Computed values

vdW-DF-C09 run on tetragonal Ti2TaIr in P42/mmc (remark: doubtful: it includes the strain energy of another functional's geometry) finished: energy relative to the Ama2 structure = 5.27 meV/atom
MVS run on hexagonal HfNiGa in P-62m, -1.5% (0001) biaxial strain finished: density of states within about 0.2 eV of the Fermi level = 0.351 states/eV per atom
DFT (r2SCAN) run on rhombohedral La2YNi9 in R-3m, +2.25% shear deformation between [0001] and [1-100] finished: density of states within about 0.4 eV of the Fermi level = 0.926 states/eV per atom, energy relative to the unstrained cell = 1.029 meV/atom, shear stress = 0.995 GPa
rev-vdW-DF2 run on Cu4Ga4Se7Te in P3m1 finished: density of states within about 0.4 eV of the Fermi level = 0.542 states/eV per atom
rVV10 run on C6H6S6 in P21/c, at 3 GPa finished: volume = 12 Å³ per atom; vs measured: C6H6S6 (P21/c) at ambient pressure: volume = 13.81 Å³/atom (293 K, diffraction)
HSE12 run on trigonal Si3GeC4 in P3m1 finished: calculated band gap = 3.0 eV
r2SCAN+D3(BJ) run on RuO4 in C2/c, -1% biaxial strain in the (001) plane finished: calculated band gap = 2.6 eV
DFT (r2SCAN) run on orthorhombic ScB2YN4 in Pmm2 finished: hole mass (harmonic mean over directions) = 1.284 m_e
rev-vdW-DF2 run on trigonal SnPd2Te3Se3 in P3m1 finished: volume = 24 Å³ per atom
hybrid DFT (HSE06) run on monoclinic Cs2NiRhS4 in P2/c, [010] axis strained uniaxially by -3% finished: largest spin moment on one atom = 1.241 μB, energy relative to the unstrained cell = 6.953 meV/atom, uniaxial stress, positive in tension = -3.345 GPa
DSH run on Ga2Te5 in I4/m, +2% uniaxial strain along [100] finished: calculated band gap = 1.7 eV; vs measured: Ga2Te5 (I4/m): smallest direct gap = 1.36 eV (film, optical absorption corrected for scattering)
SCAN0 run on LaLuAl2O6 in P4/mmm, at 6 GPa finished: calculated smallest direct gap = 6.326 eV
PET-OMat-S (machine-learned potential) run on monoclinic Ba4PtNi in C2/m finished: bulk modulus = 12 GPa
DFT (PBEsol) run on orthorhombic V6WFe in Amm2, +1% (001) biaxial strain finished: density of states within about 0.2 eV of the Fermi level = 1.047 states/eV per atom, energy relative to the unstrained cell = 2.089 meV/atom, mean in-plane stress, positive in tension = 2.668 GPa
DFT (r2SCAN) run on tetragonal Sr2Au10AlGa in P-4m2, [001] axis strained uniaxially by -1% finished: lattice constant a = 7.229 Å, lattice constant c = 5.273 Å, density = 13.51 g/cm³, mean distance to the nearest neighbour = 2.798 Å, shortest distance from Au to its first shell of neighbours = 2.637 Å, longest distance from Au to its first shell of neighbours = 3.306 Å
vdW-DF2 run on tetragonal MgCoPb in P4/nmm finished: lowest optical phonon at the zone centre (negative if imaginary) = 61.04 cm⁻¹
HISS run on trigonal Co3Pt4Cu5 in P3m1 finished: calculated band gap = 0.0 eV
DFT (r2SCAN) run on Pb2Hg4SSe5 in P3m1 finished: volume = 32 Å³ per atom
DFT (r2SCAN) run on triclinic CaLa3Pt2Si2 in P1 finished: density = 7.360 g/cm³, mean distance to the nearest neighbour = 2.774 Å, lattice constant a = 7.175 Å, lattice constant b = 7.203 Å, lattice constant c = 8.938 Å
DFT (PBEsol) run on monoclinic In2Ga2BAs5 in Cm, [100] axis strained uniaxially by +1% finished: energy relative to the unstrained cell = 0.833 meV/atom, uniaxial stress, positive in tension = 1.204 GPa
DFT (PBEsol) run on hexagonal W2Fe3Si in P63/mmc, 120-degree spin ordering finished: magnetic moment = 0.0 μB per atom
rSCAN run on SrPdSb2O6 in R3 finished: formation energy = -1.4 eV per atom
DFT (PBEsol) run on tetragonal Ni4Se in I-42m, cell parameters taken from Pd4Se finished: magnetic moment = 0.3 μB per atom
HSE06+D3(BJ) run on monoclinic C4H8N12Se6 in P21/c (remark: doubtful: the gap is so narrow that the bands may be inverted) finished: electron effective mass = 0.90 electron masses
DFT (PBEsol) run on Sn2SSe, sheet, +1.5% biaxial strain in its plane finished: mean distance to the nearest neighbour = 2.622 Å, height between the outermost atoms = 2.729 Å, shortest distance from S to its first shell of neighbours = 2.558 Å, longest distance from S to its first shell of neighbours = 2.762 Å
HSE06+D3 run on ZrSe2O6 in P-3m1 (remark: doubtful: it relaxed to a cell whose proportions differ from the given one's by over 8%) finished: electron effective mass = 0.89 electron masses
hybrid DFT (HSE06) run on cubic Ag2HfSO6 in Fm-3m, at 5 gigapascals finished: electron effective mass = 0.35 electron masses
PET-OMat-S (machine-learned potential) run on monoclinic ZrTa2Mo2C5 in C2/m finished: lowest optical phonon at the zone centre (negative if imaginary) = 100.4 cm⁻¹
DFT (r2SCAN) run on rhombohedral VGaO2 in R-3m finished: formation energy = -1.9 eV per atom
AM05 run on tetragonal MgAg2ZrSe4 in I-4 finished: calculated band gap = 1.6 eV
DD-RSH-CAM run on tetragonal Ag2InBS4 in I-4 finished: calculated band gap = 2.4 eV
HSE06@PBE run on orthorhombic Cd4SeTeS2 in Amm2, +0.8% (100) biaxial strain finished: calculated band gap = 1.0 eV